Calculations on Al2SbAs [I-42d] (temperature: 300) with r2SCAN meta-GGA yield a lattice thermal conductivity in its best direction at 300 K by the Boltzmann equation in r2SCAN of 45.17 W/(m K), a mean lattice thermal conductivity with one isotope of each element at 300 K by the Boltzmann equation in r2SCAN of 44.74 W/(m K), a share of the heat-carrying phonons' scattering that is by four-phonon collisions at 300 K by the Boltzmann equation in r2SCAN of 15.0 %, a free path beyond which half of the heat is carried at 300 K by the Boltzmann equation in r2SCAN of 393.3 nm, a lattice thermal conductivity along a at 300 K by the Boltzmann equation in r2SCAN of 45.17 W/(m K) and a lattice thermal conductivity along b at 300 K by the Boltzmann equation in r2SCAN of 45.17 W/(m K). With r2SCAN+rVV10, we obtain for ottemannite Sn2S3 [Pnma] a lattice thermal conductivity in its best direction at 300 K by the Boltzmann equation in r2SCAN of 4.51 W/(m K). With r2SCAN meta-GGA, we obtain for CsBaVSe4 [Pnma] (temperature: 300) a lattice thermal conductivity in its best direction at 300 K by the Boltzmann equation in r2SCAN of 0.31 W/(m K), a mean lattice thermal conductivity with one isotope of each element at 300 K by the Boltzmann equation in r2SCAN of 0.23 W/(m K), a share of the heat-carrying phonons' scattering that is by four-phonon collisions at 300 K by the Boltzmann equation in r2SCAN of 22.2 %, a free path beyond which half of the heat is carried at 300 K by the Boltzmann equation in r2SCAN of 2.5 nm, a lattice thermal conductivity along a at 300 K by the Boltzmann equation in r2SCAN of 0.18 W/(m K) and a lattice thermal conductivity along b at 300 K by the Boltzmann equation in r2SCAN of 0.31 W/(m K). Calculations on CuBe6AlSe8 [P-42m, tetragonal] (temperature: 300) with r2SCAN meta-GGA yield a lattice thermal conductivity in its best direction at 300 K by the Boltzmann equation in r2SCAN of 21.53 W/(m K), a mean lattice thermal conductivity with one isotope of each element at 300 K by the Boltzmann equation in r2SCAN of 22.31 W/(m K), a share of the heat-carrying phonons' scattering that is by four-phonon collisions at 300 K by the Boltzmann equation in r2SCAN of 7.5 %, a free path beyond which half of the heat is carried at 300 K by the Boltzmann equation in r2SCAN of 208.8 nm, a lattice thermal conductivity along a at 300 K by the Boltzmann equation in r2SCAN of 21.53 W/(m K) and a lattice thermal conductivity along b at 300 K by the Boltzmann equation in r2SCAN of 21.53 W/(m K). With r2SCAN+rVV10, we obtain for AgZnInTe3 [Cm, monoclinic] a lattice thermal conductivity in its best direction at 300 K by the Boltzmann equation in r2SCAN of 2.67 W/(m K). Calculations on La3In2Ga3O12 [Ia-3d, cubic] with r2SCAN meta-GGA yield a lattice thermal conductivity in its best direction at 300 K by the Boltzmann equation in r2SCAN of 7.58 W/(m K). In the lab, ZnAs (Pbca) shows a thermal conductivity of 2 W/(m K) (295 K, total conductivity measured at 2-400 K). With r2SCAN+rVV10, we obtain for orthorhombic zinc monoarsenide (temperature: 300) a lattice thermal conductivity in its best direction at 300 K by the Boltzmann equation in r2SCAN of 3.94 W/(m K), a mean lattice thermal conductivity with one isotope of each element at 300 K by the Boltzmann equation in r2SCAN of 3.65 W/(m K), a share of the heat-carrying phonons' scattering that is by four-phonon collisions at 300 K by the Boltzmann equation in r2SCAN of 8.0 %, a free path beyond which half of the heat is carried at 300 K by the Boltzmann equation in r2SCAN of 102.5 nm, a lattice thermal conductivity along a at 300 K by the Boltzmann equation in r2SCAN of 3.19 W/(m K) and a lattice thermal conductivity along b at 300 K by the Boltzmann equation in r2SCAN of 3.76 W/(m K). With r2SCAN meta-GGA, we obtain for CeZr7O16 [I-4m2] (temperature: 300) a lattice thermal conductivity in its best direction at 300 K by the Boltzmann equation in r2SCAN of 2.48 W/(m K), a mean lattice thermal conductivity with one isotope of each element at 300 K by the Boltzmann equation in r2SCAN of 2.44 W/(m K), a share of the heat-carrying phonons' scattering that is by four-phonon collisions at 300 K by the Boltzmann equation in r2SCAN of 18.5 %, a free path beyond which half of the heat is carried at 300 K by the Boltzmann equation in r2SCAN of 4.1 nm, a lattice thermal conductivity along a at 300 K by the Boltzmann equation in r2SCAN of 2.48 W/(m K) and a lattice thermal conductivity along b at 300 K by the Boltzmann equation in r2SCAN of 2.48 W/(m K). With r2SCAN meta-GGA, we obtain for MgZr(BO3)2 [R-3, rhombohedral] (temperature: 300) a lattice thermal conductivity in its best direction at 300 K by the Boltzmann equation in r2SCAN of 9.72 W/(m K), a mean lattice thermal conductivity with one isotope of each element at 300 K by the Boltzmann equation in r2SCAN of 9.31 W/(m K), a share of the heat-carrying phonons' scattering that is by four-phonon collisions at 300 K by the Boltzmann equation in r2SCAN of 4.0 %, a free path beyond which half of the heat is carried at 300 K by the Boltzmann equation in r2SCAN of 29.9 nm, a lattice thermal conductivity along a at 300 K by the Boltzmann equation in r2SCAN of 9.72 W/(m K) and a lattice thermal conductivity along b at 300 K by the Boltzmann equation in r2SCAN of 9.72 W/(m K). With r2SCAN+rVV10, we obtain for CuZnAuSiTe4 [I-4] a lattice thermal conductivity in its best direction at 300 K by the Boltzmann equation in r2SCAN of 1.68 W/(m K). With r2SCAN meta-GGA, we obtain for CuAu-ordered GaAlN2 [P-4m2] (temperature: 300) a lattice thermal conductivity in its best direction at 300 K by the Boltzmann equation in r2SCAN of 158.41 W/(m K), a mean lattice thermal conductivity with one isotope of each element at 300 K by the Boltzmann equation in r2SCAN of 154.72 W/(m K), a share of the heat-carrying phonons' scattering that is by four-phonon collisions at 300 K by the Boltzmann equation in r2SCAN of 2.1 %, a free path beyond which half of the heat is carried at 300 K by the Boltzmann equation in r2SCAN of 326.4 nm, a lattice thermal conductivity along a at 300 K by the Boltzmann equation in r2SCAN of 158.41 W/(m K) and a lattice thermal conductivity along b at 300 K by the Boltzmann equation in r2SCAN of 158.41 W/(m K). Calculations on Li4Ba3As4 [Immm, orthorhombic] with r2SCAN meta-GGA yield a lattice thermal conductivity in its best direction at 300 K by the Boltzmann equation in r2SCAN of 1.91 W/(m K). Calculations on chalcopyrite BeCN2 (temperature: 300) with r2SCAN meta-GGA yield a lattice thermal conductivity in its best direction at 300 K by the Boltzmann equation in r2SCAN of 439.06 W/(m K), a mean lattice thermal conductivity with one isotope of each element at 300 K by the Boltzmann equation in r2SCAN of 425.71 W/(m K), a share of the heat-carrying phonons' scattering that is by four-phonon collisions at 300 K by the Boltzmann equation in r2SCAN of 1.6 %, a free path beyond which half of the heat is carried at 300 K by the Boltzmann equation in r2SCAN of 205.7 nm, a lattice thermal conductivity along a at 300 K by the Boltzmann equation in r2SCAN of 410.78 W/(m K) and a lattice thermal conductivity along b at 300 K by the Boltzmann equation in r2SCAN of 410.78 W/(m K). Calculations on MgAs2Te2Se2 [Pnma, orthorhombic] with r2SCAN+rVV10 yield a lattice thermal conductivity in its best direction at 300 K by the Boltzmann equation in r2SCAN of 3.43 W/(m K). Calculations on Zn2SiAs2Se [I-4m2] (temperature: 300) with r2SCAN meta-GGA yield a lattice thermal conductivity in its best direction at 300 K by the Boltzmann equation in r2SCAN of 19.61 W/(m K), a mean lattice thermal conductivity with one isotope of each element at 300 K by the Boltzmann equation in r2SCAN of 17.88 W/(m K), a share of the heat-carrying phonons' scattering that is by four-phonon collisions at 300 K by the Boltzmann equation in r2SCAN of 11.7 %, a free path beyond which half of the heat is carried at 300 K by the Boltzmann equation in r2SCAN of 149.9 nm, a lattice thermal conductivity along a at 300 K by the Boltzmann equation in r2SCAN of 19.61 W/(m K) and a lattice thermal conductivity along b at 300 K by the Boltzmann equation in r2SCAN of 19.61 W/(m K). Calculations on Rb4ZnGa12Sb4P6 [I-43m] (temperature: 300) with r2SCAN meta-GGA yield a lattice thermal conductivity in its best direction at 300 K by the Boltzmann equation in r2SCAN of 2.33 W/(m K), a share of the heat-carrying phonons' scattering that is by four-phonon collisions at 300 K by the Boltzmann equation in r2SCAN of 6.4 %, a free path beyond which half of the heat is carried at 300 K by the Boltzmann equation in r2SCAN of 71.8 nm, a lattice thermal conductivity along a at 300 K by the Boltzmann equation in r2SCAN of 2.33 W/(m K), a lattice thermal conductivity along b at 300 K by the Boltzmann equation in r2SCAN of 2.33 W/(m K) and a lattice thermal conductivity along c at 300 K by the Boltzmann equation in r2SCAN of 2.33 W/(m K).